Simulation summary

## ScRh2Si2 [I4/mmm]
DFT-PBEsol results
volume per atom: 15 Å³/atom

## intermetallic Ag₂Au₃Sn [P1, no. 1]
r2SCAN+SOC results
volume per atom: 18 Å³/atom

## strontium zinc oxide SrZnO₂ [R3̄m, no. 166], external pressure of 6 GPa
SCAN+rVV10 results
volume per atom: 17 Å³/atom
lab value: SrZnO2 (Pnma) at ambient pressure: volume = 13.90 Å³/atom (diffraction)

## intermetallic Au₂CuSn [R3m, no. 160]
hybrid DFT (HSE06) results
volume per atom: 19 Å³/atom

## intermetallic AgNi₂Cu₃ [P6/mmm, no. 191]
r2SCAN+rVV10 results
volume per atom: 13 Å³/atom

## Cs₂RbTlPd₂S₄ [Cm, no. 8]
PET-OMAD-S+D3(BJ) (machine-learned potential) results
volume per atom: 25 Å³/atom

## intermetallic V₃Mn₆AlGa₂ [Immm, no. 71]
DFT-PBEsol results
remark: doubtful
volume per atom: 12 Å³/atom

## Li₃H₃ICl₂Br₃ [Cm, no. 8]
DFT-PBEsol results
volume per atom: 23 Å³/atom